| Compound | Space group | System | Theory | Result | experiment |
|---|---|---|---|---|---|
| SiC | P3m1 | (0001) in-plane biaxial strain of +0.75% | GGA-PBEsol | average volume per atom 10.9 Å³ per atom | unstrained SiC (24-layer polytype, R3m): volume = 10.37 Å³/atom (diffraction) |
| AlZr2HfN4 | I-4m2 | - | GGA-PBEsol | E_form -1.63 eV per atom | - |
| wurtzite BP | - | at p = 1.5 GPa | GGA-PBEsol | lattice parameter along the a axis 3.174 Å; c 5.265 Å; ρ 3.022 g/cm^3; average nearest-neighbor distance ⟨dNN⟩ 1.949 Å; shortest B–neighbor distance in the first coordination shell 1.949 Å; longest B bond length in the first coordination shell 1.969 Å | BP (cubic, F-43m) at ambient pressure: density = 2.97 g/cm³ (theoretical density) |
| NaCl-type CaTe | - | at p = 0.5 GPa | rev-vdW-DF2 | average electron effective mass 0.35 mₑ | - |
| AgK3Cl4 | Pm-3m | - | PBE+D4 | average volume per atom 28.6 Å³ per atom | - |
| CaF2 | Fm-3m | +1% biaxial strain in the (111) plane | GGA-PBEsol | average volume per atom 13.5 Å³ per atom | unstrained CaF2 (Fm-3m): volume = 13.59 Å³/atom (diffraction) |
| Ru2LaP2 | I4/mmm | - | LDA (VWN) | N(E) within ~0.2 eV of EF 0.503 states/eV per atom | - |
| InTi3Ge | Pm-3m | - | GGA-PBEsol | B0 95 GPa | - |